Calculated properties

1. ordered Mg₀.₂₅Zn₀.₇₅O [I4̄2m], biaxial ε_∥ = +2.4%, (001) plane: AM05 theoretical smallest valence-to-conduction band gap at the same k-point 1.336 eV; vs lab value: Mg0.25Zn0.75O (alloy, P63mc): band gap 3.83 eV (film, optical absorption)
2. ScGaGeSiO₇ [P1], (001)-plane biaxial strain: -3%, cell clamped out of plane: r2SCAN+D3(BJ)-ATM theoretical smallest valence-to-conduction band gap at the same k-point 5.031 eV
3. HgZn₃S₃Se [P3m1], [11̄00] axis strained uniaxially by +1%: HSE06 theoretical smallest valence-to-conduction band gap at the same k-point 1.955 eV
4. YNbO4 [Cmmm]: HSE06@PBE theoretical smallest valence-to-conduction band gap at the same k-point 4.386 eV; vs lab value: YNbO4 (monoclinic fergusonite, C2/c): band gap 4.56 eV (powder, 300 K, diffuse reflectance)
5. PtZrS₄, two-dimensional (2D) nanosheet, lattice fixed to that of HfZrS₄: LDA theoretical smallest valence-to-conduction band gap at the same k-point 1.236 eV
6. ordered Hf₀.₂₅Ti₀.₇₅O₂ [C2/m]: PBE theoretical smallest valence-to-conduction band gap at the same k-point 1.990 eV
7. Na₆PBi [R3̄m], (0001)-plane biaxial strain: +3.6%, cell clamped out of plane: mBJ theoretical smallest valence-to-conduction band gap at the same k-point 1.046 eV
8. CuBiCl4 [C2/m]: PBE+D4 theoretical smallest valence-to-conduction band gap at the same k-point 0.705 eV
9. CsCl-type CsI [Pm-3m]: HSE06@PBE theoretical smallest valence-to-conduction band gap at the same k-point 4.681 eV; vs lab value: band gap 6.0 eV (approximate, undoped)
10. ordered Si₀.₅Ge₂.₅N₄ [Pm]: r2SCAN theoretical smallest valence-to-conduction band gap at the same k-point 3.103 eV
11. ordered W₀.₅Mo₀.₅Te₂ [P6̄m2], biaxial ε_∥ = -1.5%, (0001) plane: PBE0@PBE theoretical smallest valence-to-conduction band gap at the same k-point 2.251 eV
12. Bi₂Se₃, two-dimensional (2D) nanosheet: LAK theoretical smallest valence-to-conduction band gap at the same k-point 1.782 eV